AuIn5Sr2 (space group Cmcm, #63); r²SCAN; heat of formation: -0.53 eV atom⁻¹
CPbY3 (space group Pm-3m, #221); r²SCAN; magnetization M: 0.00 μ_B/atom
GeTi2 (space group I4/mcm, #140), double counting: fixed, bands: pbesol, kelvin: 600; PBEsol+DMFT at 600 K with a fixed double counting, paramagnetic; energy gap from paramagnetic DMFT: 0.0 eV; ratio of the DMFT effective mass to the band mass: 1.19; electronic specific heat coefficient γ per formula unit from dynamical mean-field theory: 4.4 mJ/(mol K²); largest screened local moment along one axis from paramagnetic DMFT: 0.10 Bohr magnetons; largest equal-time local moment along one axis in DMFT: 1.65 Bohr magnetons
AsBiHg (space group P3m1, #156); r2SCAN+rVV10; relative surplus of electronic states immediately below the Fermi energy over those immediately above: -0.10 %; smaller of the densities of states just below and just above the Fermi level: 0.26 per eV per atom
Ba3Zn8 (space group Immm, #71); the RPA on formation and cohesion (on r2SCAN's orbitals); RPA cohesive energy: 1.49 eV atom⁻¹; compound formation energy from RPA total energies: -0.192 eV atom⁻¹
BTa4Zn (space group P4/mcc, #124), compare: mixture; RPBE; RPBE equilibrium volume: 15.56 Å^3/atom; RPBE formation energy: -0.296 eV atom⁻¹
C5Ni3Sr4 (space group C2/m, #12); r²SCAN; heat of formation: -0.19 eV atom⁻¹
HfO2 (space group P42/nmc); r2SCAN+rVV10; modulus of rigidity (G): 74 GPa; Young's modulus: 199 GPa; vs measured: HfO2 (P21/c): shear modulus 109.2 GPa (powder, sonic resonance at room temperature); HfO2 (monoclinic, P21/c): Young's modulus 240 GPa (298 K)
D022 Ga3Hf (space group I4/mmm, #139); derived from ABINIT (r2SCAN) and from the RPA on formation and cohesion (on r2SCAN's orbitals); absolute deviation of the functional's formation energy E_f from the RPA value: 0.023 eV atom⁻¹
Cd3Se2S (space group P3m1), (01-13) surface; r2SCAN+rVV10; surface energy: 0.56 J m-2
inverse spinel Fe2NiO4 (space group Imma, #74), (001) surface; r2SCAN+U (remark: may be polar); surface energy: 1.55 J m-2
Mo2O9Zn3 (space group Cmcm, #63), non-spin-polarized; r²SCAN; average volume per atom: 14.8 Å^3/atom; vs measured: Mo2O9Zn3 (P21/m): volume 14.68 Å³/atom (diffraction)
Ba4Br2Si3 (space group P2_1/c, #14); r2SCAN+rVV10; modulus of rigidity (G): 18 GPa; Young's modulus: 45 GPa
ClCrS (space group Pmmn, #59); r2SCAN+rVV10; heat of formation: -1.30 eV atom⁻¹
Co2GeZn (space group Fm-3m, #225); r2SCAN+DMFT at 600 K with a fixed double counting, paramagnetic; energy gap from paramagnetic DMFT: 0.0 eV; ratio of the DMFT effective mass to the band mass: 1.48; electronic specific heat coefficient γ per formula unit from dynamical mean-field theory: 7.5 mJ/(mol K²); DMFT instantaneous local magnetic moment: 1.331 Bohr magnetons; DMFT persistent local moment: 0.20 Bohr magnetons
CaPd2As (space group Pnma); r²SCAN; heat of formation: -0.87 eV atom⁻¹
C2Hf3O (space group C2/m, #12); derived from our DFT code (r2SCAN) and from the RPA on formation and cohesion (on r2SCAN's orbitals); absolute deviation of the functional's formation energy E_f from the RPA value: 0.03 eV atom⁻¹
FeCoB2 (space group Pmc21); r²SCAN; theoretical bandgap energy: 0.00 eV
Hg5Te4S (space group R3m); HSE06+D3; magnetization M: 0.00 μ_B/atom
AsNaZn (space group P4/nmm, #129); r²SCAN; calculated density: 4.48 g/cc; ΔE vs. competing phases: -94 meV/atom; cohesive energy of the solid: 2.35 eV atom⁻¹
Al2BFe2La (space group P4/mmm, #123); r²SCAN; K0: 98 GPa
CoNdZn4 (space group P-6m2, #187), (10-10) surface; r²SCAN; surface energy: 1.16 J m-2
MnFeIn2 (space group P4/mmm); r²SCAN; modulus of rigidity (G): 39 GPa; Young's modulus: 103 GPa
AgAlO2 (space group P63/mmc); r²SCAN; electronic dielectric permittivity εel (r2SCAN meta-GGA): 5.31
Cu2S3Si (space group Cmc2_1, #36); r2SCAN+rVV10; calculated density: 4.03 g/cc; ΔE vs. competing phases: 6 meV/atom; cohesive energy of the solid: 4.27 eV atom⁻¹; vs measured: density 3.81 g/cm³ (high-temperature form)
Ru2Sc (space group P6_3/mmc, #194); r²SCAN; magnetization M: 0.00 μ_B/atom
Ge2LaRh (space group Cmcm, #63); r²SCAN; calculated density: 7.76 g/cc; ΔE vs. competing phases: -13 meV/atom; cohesive energy of the solid: 5.21 eV atom⁻¹; electronic density of states at the Fermi level N(EF): 0.44 per eV per atom
Ag2CdSSe3Si (space group P1, #1), (100) surface; r²SCAN; surface energy: 0.33 J m-2
NbMoO4 (space group Cmmm); r²SCAN; modulus of rigidity (G): 78 GPa; Young's modulus: 209 GPa
AlO6TaZr (space group P4_2nm, #102); r²SCAN; magnetization M: 0.00 μ_B/atom
Co2Si-type GeSr2; G0W0 with the Wannier-Mott model (from r2SCAN) (remark: with the binding by the Wannier-Mott model); theoretical optical energy gap from BSE on top of G0W0: 0.93 eV; lowest G₀W₀-BSE excitation energy at Q = 0: 0.93 eV
InTi2Zn2 (space group Cmmm, #65); r²SCAN; modulus of rigidity (G): 69 GPa; Young's modulus: 168 GPa